- Cs2SSb2Se3 (P1, No. 1): DFT (PBEsol) mean high-frequency relative permittivity 5.467, isotropically averaged refractive index n(λ → ∞) 2.338
- AgAuS2 (C2/m, No. 12): HISS average volume per atom 22.3 A^3/atom
- LaYTl2S4 (P2/m), +1.6% biaxial strain in the (001) plane: r2SCAN meta-GGA calculated lowest direct band-gap energy E_dir 2.280 eV
- MoNbW10 (P-1, No. 2): r2SCAN meta-GGA E_form -0.02 eV per atom
- C2GeSi7 (R3m): PBEsol+SOC electronic DOS in a window of about ±0.2 eV centered on the Fermi energy 0.136 states/eV per atom
- Au3Pt (C2/m, No. 12): r2SCAN meta-GGA electronic DOS in a window of about ±0.4 eV centered on the Fermi energy 0.369 states/eV per atom
- PtCdAgZn (P4mm), on the lattice of PtAuAgZn: AM05 calculated band-gap energy 0.00 eV
- CdCs2F6Na (Fm-3m, No. 225), biaxial ε∥ = +1.2%, (001) plane: PET-MAD-S 1.6 (machine-learned potential) energy relative to the unstrained structure 0.840 meV atom⁻¹, mean in-plane stress (negative in compression) 0.656 GPa
- Pd6ScZr (P4/mmm, No. 123): HSE06 hybrid DFT calculated band-gap energy 0.00 eV
- AlFe9Zn2 (P-3m1, No. 164): PBEsol+SOC (remark: doubtful: it includes the strain energy of another functional's geometry) energy of mixing ΔE_mix (reference states: Fe3Zn and Fe3Al, both in space group Pm-3m) -0.501 meV atom⁻¹
- Pd2CuZn6 (P-62m): MACE-MPA-0 (machine-learned potential) C44 16.58 GPa, Poisson's ratio νH in the Hill approximation 0.378, longitudinal sound velocity vl (polycrystalline) 3.951 km/s, aggregate shear-wave velocity VS 1.748 km/s, elastic Debye temperature θD 240.8 K
- SrS2 (Immm), on the lattice of BaS2: r2SCAN meta-GGA (remark: doubtful: two programs disagree under PBEsol) lowest zone-center optical phonon frequency (negative if imaginary) 84.07 cm⁻¹
- diamond (C), -2.4% [111] uniaxial strain: r2SCAN+D4 lowest zone-center optical phonon frequency (negative if imaginary) 1336 cm⁻¹, mean high-frequency relative permittivity 5.748, isotropically averaged refractive index n(λ → ∞) 2.397, birefringence n∥ − n⊥ relative to the optic axis -0.057; vs measured: unstrained C (diamond, Fd-3m): electronic permittivity 5.7 (from n squared), refractive index 2.417 (average index); unstrained C (graphite, P63/mmc): size of the birefringence 0.5 (single crystal)
- Cu2HfP2 (P-3m1, No. 164): DFT (PBEsol) (remark: without LO-TO splitting) ω_max(Γ) 357 cm⁻¹
- RuTaW2 (F-43m, No. 216): DFT-LDA E_form -0.04 eV per atom
- GaTaO4 (Cmmm): DFT (PBEsol) incompressibility 206 GPa
- AgNbO3 (P4mm, No. 99): DFT-LDA calculated lowest direct band-gap energy E_dir 1.534 eV; vs measured: AgNbO3 (Pbcm): band gap 2.8 eV (polycrystal, UV-vis absorption)
- AuSb2 (Pnnm, No. 58), using the PdSb2 cell parameters: LDA (VWN) electronic DOS in a window of about ±0.2 eV centered on the Fermi energy 0.461 states/eV per atom
- Ge2SSe2Te (P3m1, No. 156): SCAN+rVV10 electronic DOS in a window of about ±0.2 eV centered on the Fermi energy 0.434 states/eV per atom
- Br2Mg (R-3m, No. 166): optPBE-vdW E_form -1.82 eV per atom; vs measured: Br2Mg (P-3m1): formation enthalpy -524 kJ/mol (298 K)
- AuHfPt2 (I4/mmm, No. 139): PET-OMAD-S (machine-learned potential) frequency of the highest optical mode at Γ in the computed cell 164.9 cm⁻¹
- Cd2MgS2Te (P3m1, No. 156), under an applied pressure of 1.5 GPa: DFT (PBEsol) lowest zone-center optical phonon frequency (negative if imaginary) 27.49 cm⁻¹
- GeO8Ti3 (C222, No. 21): DFT (PBEsol) average volume per atom 11.2 A^3/atom
- BiNaSTe (R3m, No. 160): HSE06 hybrid DFT average volume per atom 28.2 A^3/atom